Simulation summary

Compound	Symmetry	Functional	Result	lab value
Sr2Be2SbAs3	Cm	r2SCAN	average volume per atom 22.3 A^3/atom	-
CdSeO3	Pnma	PBE	net spin moment 0.00 Bohr magnetons per atom	-
V5B2As	I4/mcm	r2SCAN	ΔHf -0.78 eV atom⁻¹	-
YHf2Ir3	P4/mmm	r2SCAN	ΔHf -0.97 eV atom⁻¹	-
lutetium boride (LuB)	Fm-3m	r2SCAN	maximum atomic magnetic moment μ_max 0.42 Bohr magnetons; μ0M 0.00 T; abs(P(EF)) 0.0 %; energy of the lowest non-ferromagnetic order relative to the ferromagnetic state -2 meV per magnetic atom	-
KAuO2	Pmmm	r2SCAN+rVV10	average volume per atom 15.4 A^3/atom	volume = 15.75 Å³/atom (diffraction)
Ba4P2Te	R-3m	r2SCAN+rVV10	ρ 4.50 g/cm^3; energy relative to the most stable decomposition products 41 meV atom⁻¹; atomisation energy per atom 4.11 eV atom⁻¹	-
intermetallic Hf3Ni3Pb2Bi	Imm2	r2SCAN	ρ 12.56 g/cm^3; atomisation energy per atom 4.92 eV atom⁻¹; D(EF) 0.30 per eV per atom	-
TbMn6GaGe5	P-6m2	r2SCAN	ρ 7.66 g/cm^3; energy relative to the most stable decomposition products 65 meV atom⁻¹; D(EF) 0.49 per eV per atom	-
CH3PBr2	Cm	r2SCAN+D4	net spin moment 0.00 Bohr magnetons per atom	-
neptunium arsenide (NpAs2)	P4/nmm	PBE	average volume per atom 21.3 A^3/atom	volume = 20.95 Å³/atom (diffraction)
LiCaC2N	Cm	PBEsol	ΔHf -0.37 eV atom⁻¹	-
intermetallic VMo3	P4/mmm	r2SCAN	net spin moment 0.00 Bohr magnetons per atom	-
cesium potassium selenide (CsKSe)	P6_3/mmc	r2SCAN+rVV10	net spin moment 0.00 Bohr magnetons per atom	-
thallium yttrium telluride (TlYTe2)	R-3m	r2SCAN with spin-orbit coupling	VB-edge spin splitting Δv from r2SCAN 0.000 meV; valence-band-edge Rashba constant calculated with r²SCAN 0.00 eV Å; CBM spin splitting (r2SCAN) 0.000 meV; CBM Rashba splitting parameter calculated with r²SCAN 0.00 eV Å; valley splitting at the valence band maximum (r2SCAN) 0.000 meV	-
Zn2P2S6	P-1	r2SCAN+rVV10	average volume per atom 21.0 A^3/atom	-